Simulation summary

We ran DFT-LDA on tetragonal intermetallic TiAuZn₂ (#123) and found that its DOS near EF (about ±0.2 eV) is 0.919 states/eV per atom and its average electron speed at the Fermi level is 3.656 10⁵ m/s.

We ran hybrid DFT (HSE06) on tetragonal strontium silver nitride (Sr₄Ag₂N) (#139) and found that its DOS near EF (about ±0.2 eV) is 0.395 states/eV per atom.

When trigonal intermetallic Sc₂PdAl₆ (#164) is calculated with DFT-LDA, the DOS near EF (about ±0.2 eV) is 0.497 states/eV per atom.

When cubic intermetallic Cu₇Al (#225) (with the lattice vectors of Rh₇Al) is calculated with PBEsol+SOC, the DOS near EF (about ±0.2 eV) is 0.279 states/eV per atom.

We ran hybrid DFT (HSE06) on tetragonal intermetallic AuIn₂ (#140) and found that its DOS near EF (about ±0.2 eV) is 0.297 states/eV per atom.

When ε-Ag₃Sn (#59) ([010] axis strained uniaxially by -0.75%) is calculated with DFT (PBEsol) (remark: doubtful), the DOS near EF (about ±0.2 eV) is 0.260 states/eV per atom.

When MgLaAg2 (Fm-3m) is calculated with WC, the DOS near EF (about ±0.2 eV) is 0.882 states/eV per atom and the average electron speed at the Fermi level is 4.193 10⁵ m/s.

We ran DFT (PBEsol) on hexagonal intermetallic Ni₆InSn (#187) and found that its DOS near EF (about ±0.2 eV) is 1.059 states/eV per atom, its Voigt–Reuss–Hill shear modulus is 71.07 GPa, its Young's modulus (Voigt–Reuss–Hill average) is 188.9 GPa, its second-order elastic constant C11 is 279.4 GPa, its second-order elastic constant C12 is 138.1 GPa and its second-order elastic constant C13 is 123.8 GPa.

When hexagonal yttrium silver aluminum silicide (Y₃AgAl₃Si₂) (#189) is calculated with r2SCAN+SOC (remark: doubtful), the DOS near EF (about ±0.2 eV) is 0.468 states/eV per atom.

We ran DFT (r2SCAN) on InSi (Cmcm) and found that its DOS near EF (about ±0.2 eV) is 0.410 states/eV per atom.

We ran DFT (r2SCAN) on hexagonal W₆GeSi₂ (#189) (with the lattice vectors of Ti₆GeSi₂) and found that its DOS near EF (about ±0.2 eV) is 0.582 states/eV per atom.

We ran rVV10 on trigonal hafnium zirconium titanium selenide (HfZrTiSe₆) (#149) (under 1.5 GPa pressure) and found that its DOS near EF (about ±0.2 eV) is 0.189 states/eV per atom.

When RhCu2In (I-4m2) is calculated with vdW-DF2, the DOS near EF (about ±0.2 eV) is 0.383 states/eV per atom and the average electron speed at the Fermi level is 6.999 10⁵ m/s.

We ran r2SCAN+rVV10 on HgSn2ZnTe4 (C2/m) and found that its DOS near EF (about ±0.2 eV) is 0.385 states/eV per atom.

We ran DFT (PBEsol) on TiNbC (R3m) and found that its DOS near EF (about ±0.2 eV) is 0.731 states/eV per atom, its average electron speed at the Fermi level is 3.330 10⁵ m/s, its Voigt–Reuss–Hill shear modulus is 32.54 GPa, its Young's modulus (Voigt–Reuss–Hill average) is 92.19 GPa, its second-order elastic constant C11 is 329.9 GPa and its second-order elastic constant C12 is 134.7 GPa.

When tetragonal intermetallic RhIrCu₄ (#123) is calculated with hybrid DFT (HSE06), the DOS near EF (about ±0.2 eV) is 0.596 states/eV per atom.

We ran rMS-RPBEl on tetragonal TaZr₂CN₂ (#107) and found that its DOS near EF (about ±0.2 eV) is 0.283 states/eV per atom.

We ran DFT (r2SCAN) on FeCu4S4 (I-42m) (+1% uniaxial strain along [001]) and found that its DOS near EF (about ±0.2 eV) is 0.327 states/eV per atom, its spin polarization near the Fermi level is 90.79 %, its highest spin moment of any atom is 3.277 Bohr magnetons, its strain-induced change in total energy is 0.368 meV per atom and its longitudinal stress in uniaxial tension (+) or compression (−) is 0.657 GPa.

When tetragonal intermetallic WNiCu₂ (#99) is calculated with r2SCAN-L, the DOS near EF (about ±0.2 eV) is 0.638 states/eV per atom and the average electron speed at the Fermi level is 4.033 10⁵ m/s.

When tetragonal intermetallic Pt₂CdGa (#123) is calculated with AM05, the DOS near EF (about ±0.2 eV) is 0.310 states/eV per atom and the average electron speed at the Fermi level is 7.751 10⁵ m/s.

When monoclinic tungsten diarsenide (#12) (biaxially strained by +2.4% in the (010) plane, cell otherwise fixed) is calculated with DFT-LDA, the DOS near EF (about ±0.2 eV) is 0.445 states/eV per atom.

When orthorhombic ordered VGe₀.₅Si₁.₅ (#38) is calculated with hybrid DFT (HSE06), the DOS near EF (about ±0.2 eV) is 0.338 states/eV per atom.

We ran DFT (PBEsol) on orthorhombic calcium palladium silicide (Ca₂Pd₂Si) (#71) (with the lattice vectors of La₂Pd₂Si) (remark: doubtful) and found that its DOS near EF (about ±0.2 eV) is 0.524 states/eV per atom.

When orthorhombic tantalum tungsten silicide (Ta₃WSi₂) (#42) is calculated with TM, the DOS near EF (about ±0.2 eV) is 0.714 states/eV per atom.

When tetragonal intermetallic MgLa₂Y (#99) (under biaxial strain of -1.6% in the (001) plane) is calculated with SCAN, the DOS near EF (about ±0.2 eV) is 1.235 states/eV per atom, the average electron speed at the Fermi level is 2.971 10⁵ m/s, the strain-induced change in total energy is 1.451 meV per atom and the direction-averaged in-plane stress σip (positive for tension) is -0.416 GPa.

When orthorhombic intermetallic Ru₇Ir (#42) is calculated with BLYP, the DOS near EF (about ±0.2 eV) is 0.800 states/eV per atom.

We ran DFT (PBEsol) on tetragonal barium manganese germanide (BaMnGe) (#129) (under 4 GPa pressure) and found that its DOS near EF (about ±0.2 eV) is 0.845 states/eV per atom, its spin polarization near the Fermi level is -28.82 % and its highest spin moment of any atom is 2.291 Bohr magnetons. As measured, BaMnGe (P4/nmm) at ambient pressure has an ordered moment of 3.7 μB (for Mn, by neutron diffraction).

When tetragonal intermetallic Ti₃Pd₅ (#123) (under biaxial strain of -1.5% in the (001) plane) is calculated with DFT (r2SCAN), the DOS near EF (about ±0.2 eV) is 0.672 states/eV per atom, the strain-induced change in total energy is 5.525 meV per atom and the direction-averaged in-plane stress σip (positive for tension) is -3.720 GPa.

We ran DFT-LDA on IrPt7 (Fm-3m) and found that its DOS near EF (about ±0.2 eV) is 1.731 states/eV per atom.

When tetragonal intermetallic Gd₃NiAg₂ (#123) is calculated with DFT (PBEsol), the DOS near EF (about ±0.2 eV) is 0.965 states/eV per atom, the spin polarization near the Fermi level is -10.51 %, the Voigt–Reuss–Hill shear modulus is 23.83 GPa, the Young's modulus (Voigt–Reuss–Hill average) is 64.55 GPa, the second-order elastic constant C11 is 96.34 GPa and the second-order elastic constant C12 is 59.65 GPa.

When tetragonal intermetallic YScCuAg (#99) (with the lattice vectors of YScAuAg) is calculated with DFT (r2SCAN), the DOS near EF (about ±0.2 eV) is 0.654 states/eV per atom, the average electron speed at the Fermi level is 4.498 10⁵ m/s, the orientationally averaged unscreened plasma frequency is 4.240 eV, the intraband plasma energy for polarisation parallel to the basal plane is 4.571 eV, the c-axis unscreened plasma energy is 3.486 eV and the ρ0λ averaged over transport directions is 13.46 10⁻¹⁶ Ω m².

When rhombohedral intermetallic Ba₂PdCuAl₆ (#166) is calculated with DFT (r2SCAN), the DOS near EF (about ±0.2 eV) is 0.267 states/eV per atom.